DFT results

Q: What does DD-r2SCANH give for the Sn$_\text{Si}$ defect in hexagonal chromium disilicide (substituted fraction x = 1/18)?
A: The theoretical largest energy gap near the Fermi level is 0.710 eV and the theoretical E$_{gap}$ (HOMO-LUMO) is 0.710 eV.
Experimentally, undoped CrSi2 (C40, P6222) has a band gap of 0.35 eV (single crystal).

Task: estimate the DD-RSH-CAM result for the Cd$_\text{In}$ defect in Sr$_{3}$InCrO$_{6}$ [R$\bar{3}$c, no. 167] (substituted fraction x = 1/4) (remark: not the ground state; doubtful: the run may have ended in a false, metastable or unconverged electronic or spin state).
Answer: theoretical largest energy gap near the Fermi level 4.098 eV, theoretical E$_{gap}$ (HOMO-LUMO) 0.000 eV and max. atomic spin moment m$_{s}$ 2.662 μB

Task: estimate the DD-r2SCANH result for P substituting for Mg (site 2 of 2) in beta-MgMoO4 [C2/m] (1 in 4).
Answer: theoretical largest energy gap near the Fermi level 1.964 eV, theoretical E$_{gap}$ (HOMO-LUMO) 1.356 eV, total magnetic moment per cell 1 μB and max. atomic spin moment m$_{s}$ 0.397 μB
In the lab, undoped MgMoO4 (C2/m) shows a band gap of 4.97 eV (single crystal, optical absorption edge).

Task: estimate the HSE06 hybrid DFT result for a neutral O vacancy (next to 2 Ni and 1 Ta) in NiTaO4 [I41md] (36-atom cell).
Answer: theoretical largest energy gap near the Fermi level 0.351 eV, total magnetic moment per cell 8 μB and max. atomic spin moment m$_{s}$ 1.588 μB

Task: estimate the B1WC result for the Pb$_\text{Bi}$ defect in MgBi$_{2}$O$_{6}$ [P4$_{2}$/mnm, no. 136] (x_Pb = 25%) (remark: doubtful: a hybrid seldom loses a moment, so this one has probably kept a false state from its start).
Answer: theoretical largest energy gap near the Fermi level 0.325 eV, theoretical E$_{gap}$ (HOMO-LUMO) 0.000 eV, total magnetic moment per cell 0.111 μB and max. atomic spin moment m$_{s}$ 0.025 μB
In experiments on undoped MgBi2O6 (P42/mnm), the optical gap is 1.8 eV (diffuse reflectance).

Q: What does GGA-PBEsol give for the V$_\text{Bi}^{0}$ defect in LaBiO$_{3}$ [P2$_{1}$/c, no. 14] (40 atoms/cell)?
A: The theoretical largest energy gap near the Fermi level is 1.276 eV and the theoretical E$_{gap}$ (HOMO-LUMO) is 0.266 eV.

Q: What does HSE06 hybrid DFT give for the V$_\text{Ba}^{0}$ defect in Ba$_{2}$AlNbO$_{6}$ (barium aluminum niobate) [P4/mmm, no. 123] (30 atoms/cell) (remark: doubtful: the moment doesn't fit the electron count, so bands are partly filled on this k-mesh)?
A: The theoretical largest energy gap near the Fermi level is 0.639 eV, the theoretical E$_{gap}$ (HOMO-LUMO) is 0.000 eV, the total magnetic moment per cell is 1 μB and the max. atomic spin moment m$_{s}$ is 0.360 μB.

Task: estimate the M06-SX result for the Nb$_\text{Zn}$ defect in zinc aluminate spinel (substituted fraction x = 1/8) (remark: doubtful: the moment doesn't fit the electron count, so bands are partly filled on this k-mesh).
Answer: theoretical largest energy gap near the Fermi level 4.586 eV, theoretical E$_{gap}$ (HOMO-LUMO) 0.000 eV, total magnetic moment per cell 2.752 μB and max. atomic spin moment m$_{s}$ 1.963 μB

Q: What does r2SCAN+rVV10 give for the Si$_\text{Al}$ defect (site 2 of 3) in ordered In$_{0.25}$Al$_{0.75}$Te [P6$_{3}$mc, no. 186] (substituted fraction x = 1/18) (remark: doubtful: the moment doesn't fit the electron count, so bands are partly filled on this k-mesh)?
A: The theoretical largest energy gap near the Fermi level is 0.634 eV and the theoretical E$_{gap}$ (HOMO-LUMO) is 0.000 eV.

Q: What does PBE0 give for WO$_{3}$ (tungsten trioxide) [Pbcm, no. 57]?
A: The theoretical largest energy gap near the Fermi level is 3.415 eV and the theoretical E$_{gap}$ (HOMO-LUMO) is 3.415 eV.
Measurements on WO3 (phase not stated) find a band gap of 2.7 eV (indirect, approximate).

Q: What does r2SCAN meta-GGA give for Ga$_{2}$AlSb$_{3}$ [Pmm2, no. 25]?
A: The theoretical largest energy gap near the Fermi level is 0.709 eV and the theoretical E$_{gap}$ (HOMO-LUMO) is 0.709 eV.

Task: estimate the GGA-PBEsol result for the As$_\text{N}$ defect in Li$_{8}$N$_{2}$Te [I4$_{1}$md, no. 109] (substituted fraction x = 1/8).
Answer: theoretical largest energy gap near the Fermi level 1.881 eV and theoretical E$_{gap}$ (HOMO-LUMO) 1.881 eV

Task: estimate the SOGGA11 result for tetragonal zircon bismuth vanadate.
Answer: theoretical largest energy gap near the Fermi level 2.617 eV and theoretical E$_{gap}$ (HOMO-LUMO) 2.617 eV

Q: What does HSE06 hybrid DFT give for neutral Li(i) in Ge3SSeTe [P1, No. 1] (36-atom cell)?
A: The theoretical largest energy gap near the Fermi level is 0.848 eV and the theoretical E$_{gap}$ (HOMO-LUMO) is 0.000 eV.

Q: What does GGA-PBEsol give for ordered MgPbS$_{1.75}$Se$_{0.25}$ [C2/m, no. 12]?
A: The theoretical largest energy gap near the Fermi level is 0.516 eV and the theoretical E$_{gap}$ (HOMO-LUMO) is 0.516 eV.

Q: What does SCAN give for the Mg$_\text{Cu}^{0}$ defect in Ca$_{2}$Mg$_{2}$CuP$_{3}$ [P6$_{3}$/mmc, no. 194] (48 atoms/cell) (remark: doubtful)?
A: The theoretical largest energy gap near the Fermi level is 0.650 eV.

Q: What does HLE16 give for the Pb$_\text{Ti}$ defect in TiBrI$_{2}$ [Amm2, no. 38] (substituted fraction x = 1/8)?
A: The theoretical largest energy gap near the Fermi level is 0.325 eV and the theoretical E$_{gap}$ (HOMO-LUMO) is 0.325 eV.

Task: estimate the HSE06 hybrid DFT result for the V$_\text{O}^{0}$ defect in CuCrO$_{2}$ (cuprous chromite) [Cmcm, no. 63] (32 atoms/cell).
Answer: theoretical largest energy gap near the Fermi level 2.475 eV, theoretical E$_{gap}$ (HOMO-LUMO) 2.475 eV, total magnetic moment per cell 0.000 μB and max. atomic spin moment m$_{s}$ 2.646 μB
Experimentally, undoped CuCrO2 (R-3m) has a band gap of 3.2 eV.

Task: estimate the AM05 result for the Sn$_\text{Ge}$ defect in ordered Ge$_{0.125}$Si$_{0.875}$ [Pmn2$_{1}$, no. 31] (substituted fraction x = 1/4).
Answer: theoretical largest energy gap near the Fermi level 0.308 eV and theoretical E$_{gap}$ (HOMO-LUMO) 0.308 eV

Q: What does TASK give for the Si$_\text{Ga}$ defect (site 1 of 2) in Cs$_{3}$GaP$_{2}$ [P2$_{1}$/c, no. 14] (substituted fraction x = 1/8) (remark: doubtful)?
A: The theoretical largest energy gap near the Fermi level is 1.056 eV.

Q: What does DD-RSH-CAM give for Na$_{2}$AgSbBr$_{6}$ [R3, no. 146]?
A: The theoretical largest energy gap near the Fermi level is 3.695 eV and the theoretical E$_{gap}$ (HOMO-LUMO) is 3.695 eV.

Task: estimate the DD-PBE0 result for the Te$_\text{P}$ defect in Cs$_{2}$PSe$_{5}$ [P$\bar{1}$, no. 2] (substituted fraction x = 1/4) (remark: doubtful).
Answer: theoretical largest energy gap near the Fermi level 1.350 eV

Q: What does HSE06 hybrid DFT give for O substituting for Si (site 2 of 3) in BaSi2 [Pnma] (1 in 16)?
A: The theoretical largest energy gap near the Fermi level is 0.882 eV and the theoretical E$_{gap}$ (HOMO-LUMO) is 0.000 eV.
Experiment gives undoped BaSi2 (Pnma) a band gap of 1.3 eV.

Task: estimate the HSE12 result for a neutral Te vacancy in a sheet of TeSe2 (36-atom cell) (remark: doubtful: the run may have ended in a false, metastable or unconverged electronic or spin state).
Answer: theoretical largest energy gap near the Fermi level 0.977 eV